Calculations on ordered InP₀.₆As₀.₄ in #160 (+1.2% biaxial strain in the (0001) plane) with GFN1-xTB (tight binding) yield a mean atomic volume of 27 Å3/atom.
With GGA-PBE, we obtain for O6 Pb2 Sb1 Sc1 in #225 (-1.5% biaxial strain in the (111) plane, other dimensions held) (remark: doubtful: the cells may differ in a second way, such as a distortion that only some of them made, so their differences needn't come from the stated change) a calculated minimum direct band gap of 2.779 eV.
With HSE, we obtain for Cu1 In1 Mn2 Te4 in #121 a calculated minimum direct band gap of 1.752 eV and a largest local magnetic moment (spin contribution) of 4.415 μ_B.
With DFT-LDA, we obtain for In2 N1 P1 in #115 a mean atomic volume of 20 Å3/atom.
With GGA-PBE, we obtain for L12 TiPd₃ in #221 an avg. Fermi velocity vF of 2.399 10⁵ m/s.
In experiments on FeN (F-43m), a = 4.307 Å (zincblende). With DFT-LDA, we obtain for zinc-blende iron mononitride in #216 a lattice constant a of 4.140 angstrom, a crystallographic density Dx of 6.537 g cm⁻³ and a mean nearest-neighbour distance of 1.793 angstrom.
Calculations on InCuNiSn in Pmn21 with DFT-LDA yield a mean atomic volume of 16 Å3/atom.
With r²SCAN, we obtain for C1 Cr2 N3 Ta2 in #12 (remark: doubtful: it includes the strain energy of another functional's geometry) a formation enthalpy of -0.6 eV/atom.
Calculations on As1 B2 N1 in #35 with rSCAN (remark: doubtful: it includes the strain energy of another functional's geometry) yield a formation enthalpy of 0.0 eV/atom.
Calculations on Hf1 N2 W1 in #187 (+1.2% biaxial strain in the (0001) plane) with r²SCAN yield an electronic density of states near the Fermi level (within about 0.2 eV) of 0.279 states/eV per atom, an avg. Fermi velocity vF of 2.698 10⁵ m/s, an E(ε) − E(0) of 5.774 meV per atom and a mean in-plane stress σ∥ (positive = tensile) of 7.067 GPa.
Calculations on Mn1 Se3 Sn1 in #146 with MACE-MPA-0 (machine-learned potential) yield a mean atomic volume of 25 Å3/atom.
With r²SCAN, we obtain for ordered Zr₀.₅Ti₀.₅Si in #26 a largest Ti–ligand distance in the first coordination shell of 2.818 angstrom.
Calculations on a 2D sheet of Ge2 Sb1 Sc1 Se5 (-2% biaxial strain in its plane) with r²SCAN yield a calculated E_gap of 0.7 eV.
Calculations on copper gallium sulfide in #40 with WC yield a formation enthalpy of -0.6 eV/atom.
Calculations on ordered Sn₀.₅Ge₀.₅ in #44 (+2% uniaxial strain along [010], other dimensions held) with GGA-PBEsol yield an electronic density of states near the Fermi level (within about 0.2 eV) of 0.098 states/eV per atom, an E(ε) − E(0) of 2.931 meV per atom and an applied uniaxial stress (σ > 0 for tension) of 1.771 GPa.
In the lab, KTaO3 (Pm-3m) shows a highest zone-centre phonon of 838 cm⁻¹ (cubic perovskite, 232 K, infrared reflectance). With GGA-PBE, we obtain for KTaO3 in Pm-3m (remark: without LO-TO splitting) a highest Γ-point phonon frequency of 506 cm-1.
Experimentally, Mn4N (Pm-3m) has an ordered moment of 0.9 μB (for Mn, face-centre site). With r²SCAN, we obtain for tetramanganese nitride in #221 a density of states at the Fermi level of 0.804 states/eV per atom, a near-EF spin polarization of 36.97 % and a largest local magnetic moment (spin contribution) of 3.412 μ_B.
Calculations on In2Al4N3Sb3 in P3m1 (at 4 GPa) with rVV10 yield a mean atomic volume of 19 Å3/atom.
Calculations on Ca2 Cr1 O6 Ti1 in #123 with GGA-PBE (remark: doubtful: it includes the strain energy of another functional's geometry) yield a formation enthalpy of -2.7 eV/atom.
With DFT-LDA, we obtain for Ag1 As1 I1 In1 in #160 a calculated E_gap of 0.0 eV.
With MACE-MPA-0 (machine-learned potential), we obtain for Si4 Ta1 Ti1 in #22 (-1.6% uniaxial strain along [100]) an E(ε) − E(0) of 3.554 meV per atom and an applied uniaxial stress (σ > 0 for tension) of -4.971 GPa.
With HSE06@PBE, we obtain for stannite-type silver zinc tin sulfide (+0.75% biaxial strain in the (110) plane) a calculated E_gap of 1.2 eV.
In experiments on HfN (Fm-3m) at ambient pressure, the C44 is 150 GPa (295 K, neutron scattering) and the Debye temperature is 421 K (calorimetric). In experiments on HfN (cubic, Fm-3m) at ambient pressure, the Poisson's ratio is 0.25. Calculations on rock-salt HfN in Fm-3m (at 10 GPa) with GGA-PBE yield a C44 of 126.0 GPa, a Voigt-Reuss-Hill Poisson ratio ν_VRH of 0.264, a speed of sound (longitudinal, polycrystalline) of 6.218 km s⁻¹, a polycrystalline shear wave velocity of 3.519 km s⁻¹ and a Debye temperature from elastic constants of 519.8 K.
With GGA-PBEsol, we obtain for ordered RuGe₀.₂₅Si₀.₇₅ in #146 a mean atomic volume of 13 Å3/atom.
Calculations on a 2D sheet of Nb1 O1 S1 (-1.2% biaxial strain in its plane) with GGA-PBEsol (remark: doubtful) yield a vacuum work function of 6.0 eV.
Calculations on Li2NiH4 in I4/mmm with DFT-LDA yield a mean atomic volume of 8 Å3/atom.
With rev-vdW-DF2, we obtain for Br2 I2 Pb1 Sn1 in #6 a shortest bond length from Sn to its first coordination sphere of 2.976 angstrom and a largest Sn–ligand distance in the first coordination shell of 3.217 angstrom.
With HSE06@PBE, we obtain for ordered Sn₁.₅Ge₁.₅N₄ in #146 (+1.6% biaxial strain in the (0001) plane) a calculated E_gap of 1.0 eV.
Measurements on unstrained SiC (4H, P63mc) find a hole mass of 1 m_e (density-of-states). Calculations on 2H-SiC in P63mc (+1.6% biaxial strain in the (10-10) plane, other dimensions held) with GFN1-xTB (tight binding) yield a hole effective mass (harmonic mean over directions) of 1.020 m_0, an E(ε) − E(0) of 8.914 meV per atom and a mean in-plane stress σ∥ (positive = tensile) of 7.667 GPa.
Calculations on a 2D sheet of O4 Ti1 V1 (+1.5% uniaxial strain in its plane, at right angles to a shortest lattice vector, other dimensions held) with CHGNet 0.3.0 (machine-learned potential) yield an E(ε) − E(0) of 1.840 meV per atom and a uniaxial stress (tension positive) of 1.438 N/m.
Calculations on sodium iron arsenide in #129 (+2% uniaxial strain along [001]) with PET-OMat-S (machine-learned potential) yield a mean atomic volume of 18 Å3/atom.
Measurements on TeO2 (P41212) find a smallest direct gap of 3.79 eV (alpha-TeO2 (paratellurite), powder, diffuse reflectance spectroscopy). With PBE+D3(BJ), we obtain for α-TeO2 in P41212 a calculated minimum direct band gap of 2.987 eV.